Simulation summary

We ran PET-OMAD-S+D3(BJ) (machine-learned potential) on C4HN5 [P21/c] (+1.5% uniaxial strain along [100]) and found that its average volume per atom is 12.1 Å³/atom. In experiments on unstrained C4HN5 (P21/c), the volume is 12.52 Å³/atom (110 K, diffraction).